## MoZr3O8 (molybdenum zirconium oxide) in C222
SevenNet-l3i5 (machine-learned potential) results
volume: 14.6 Å³/atom

## SrBiF5 (strontium bismuth fluoride) in C2/c
hybrid DFT (HSE06) results
volume: 14.7 Å³/atom

## Cu3Al in Immm
DFT (PBEsol) results
volume: 12.0 Å³/atom

## zinc metavanadate in Amm2
DFT (r2SCAN) results
volume: 14.8 Å³/atom
experiment: ZnV2O6 (C2): volume = 11.07 Å³/atom (diffraction)